Calculated properties

As measured, unstrained InAs (F-43m) has a volume of 27.79 Å³/atom (diffraction). At the DFT-PBE level, wurtzite InAs [P6<sub>3</sub>mc, hexagonal] (uniaxial strain ∥ [1-100]: -2%) shows an atomic volume of 29.4 Å³ per atom.

According to PET-OMat-S (machine-learned potential), Mg<sub>2</sub>LaNi<sub>9</sub> intermetallic [R-3m, rhombohedral] has an atomic volume of 13.6 Å³ per atom.

In experiments on SiO2 (P3121), the volume is 12.58 Å³/atom (diffraction). At the DFT-PBE level, SiO<sub>2</sub> [Ima2, orthorhombic] shows an atomic volume of 18.4 Å³ per atom.

Measurements on unstrained ZnTe (P63mc) find a volume of 27.59 Å³/atom (diffraction). At the DFT-PBEsol level, wurtzite ZnTe (ε<sub>biax</sub> = +1.5% in the (0001) plane) shows an atomic volume of 28.6 Å³ per atom.

At the DFT (LDA) level, ScIn2BN4 [P3m1] shows an atomic volume of 12.7 Å³ per atom.

At the DFT-PBE level, Y2ScAsN4 [Pmm2] (at 8 GPa) shows an atomic volume of 12.9 Å³ per atom.

At the DFT-PBEsol level, BaY2Zr [P-6m2] (-1% uniaxial strain along [1-100]) shows an atomic volume of 31.7 Å³ per atom.

According to DFT-PBEsol, Al<sub>2</sub>Mn intermetallic [Fm-3m, cubic] has an atomic volume of 16.7 Å³ per atom.